Calculated properties

| Compound | Space group | System | Theory | Remark | Result | experimental value |
|---|---|---|---|---|---|---|
| sodium lead cadmium chloride Na2PbCdCl6 | R3 | Ag substitutional on Na (site 1 of 2), 1 in 8 | LDA | doubtful: it includes the strain energy of another functional's geometry | energy of substitution 3.02 eV | - |
| intermetallic Ti4CoZn3 | P4/mmm | - | PBEsol | - | C33 147.8 GPa; C44 28.21 GPa; polycrystalline Poisson's ratio ν (Hill average) 0.394; longitudinal sound speed in the polycrystalline material 5.300 km s⁻¹; aggregate shear-wave velocity VS 2.214 km s⁻¹; Debye temperature from elastic constants 307.1 K | - |
| barium silver silicide Ba2AgSi | R3m | (11-20) surface, 4.6 Å film | PBEsol | - | vacuum work function 2.57 eV | - |
| TiIrSi | P31m | neutral Si vacancy (next to 6 Ir and 3 Ti), 27-atom cell | HISS | doubtful: the average over energy may be far from the value at the Fermi level itself, and can even change the other way | DOS near EF (about ±0.4 eV) 0.372 states/eV per atom | - |
| GeSnTe | P21/m | - | rVV10 | - | unit-cell parameter a 4.522 Å; unit cell dimension b 4.369 Å; lattice constant c 10.35 Å; crystal density 5.311 g/cm^3; avg. NN distance rNN 2.731 Å; average distance between Sn and its 4 nearest neighbours 2.780 Å | - |
| AlB2-type B2Sc | - | F substitutional on B, 1 in 16 | PBEsol | - | energy of substitution 0.22 eV | - |
| Mo2Se5Te3VW | Pm | - | LDA | doubtful: it includes the strain energy of another functional's geometry | enthalpy of formation -0.45 eV/atom | - |
| open-framework Si (Si24) | - | substitutional Be (site 3 of 3), 1 in 36 | HSE06 | - | computed largest Eg near the Fermi energy 0.316 eV; computed ε(lowest unoccupied) − ε(highest occupied) 0.000 eV | undoped Si (Cmcm): band gap 1.29 eV (powder, optical absorption edge) |
| barium copper manganese selenide BaCuMnSe3 | Cmcm | - | PBEsol | - | enthalpy of formation -0.87 eV/atom | - |
| C15 TaV2 | - | Cd substitutional on vanadium, 1 in 16 | PBEsol | - | DOS near EF (about ±0.4 eV) 0.917 states/eV per atom | - |
| CoCNO2H5Cl2 | C2/c | - | HSE06 | - | computed largest Eg near the Fermi energy 4.372 eV; computed ε(lowest unoccupied) − ε(highest occupied) 4.372 eV; highest spin magnetic moment among all atomic sites 2.668 Bohr magnetons | - |
| In3Ga3STe5 | Cm | sheet, 1 layer | rVV10 | - | harmonic average of the effective mass of holes over crystal directions 0.414 m0 | - |